tetragonal Tl$_{2}$InGaSe$_{4}$ (I$\bar{4}$2m, #121) by r²SCAN (remark: doubtful: it includes the strain energy of another functional's geometry) => TlInSe$_{2}$–TlGaSe$_{2}$ mixing energy (I4/mcm endmembers as reference) 1.108 meV per atom
tetragonal Mn$_{2}$Sb (100) surface (P4/nmm, #129), 5.8 Å film by GGA-PBEsol (remark: not the ground state) => vacuum work function 4.2 eV
monoclinic NaCr$_{2}$S$_{4}$ (110) surface (P2/m, #10), 14.9 Å film by GGA-PBE => magnetization M 0.7 Bohr magnetons per atom
tetragonal MoGaAs (100) surface (I4mm, #107), 4.9 Å film by GGA-PBEsol => vacuum work function 4.7 eV
rhombohedral TiRuV$_{2}$O$_{6}$ (R3, #146) by DFT-LDA => average DOS within approximately ±0.4 eV of the Fermi level 0.617 states/eV per atom, degree of spin polarisation around E$_{F}$ 48.33 %, largest atomic spin magnetic moment 1.605 μB
ordered In$_{0.5}$Ga$_{0.5}$S, two-dimensional crystal by r²SCAN => theoretical maximum gap around the Fermi energy 2.331 eV, theoretical energy separation between the highest filled and lowest empty states 2.331 eV
CdSnAsP (I212121) by PET-OMAD-S (machine-learned potential) => CdSnP$_{2}$–CdSnAs$_{2}$ mixing energy (I$\bar{4}$2d endmembers as reference) 3.485 meV per atom
TaSe2 (P63/mmc), sheet, 1 layer by PBE+D3(BJ) => vacuum work function 5.4 eV; vs measured: TaSe2 (P63/mmc): work function = 5.5 eV (film, 4 layers, in-situ ultraviolet photoemission)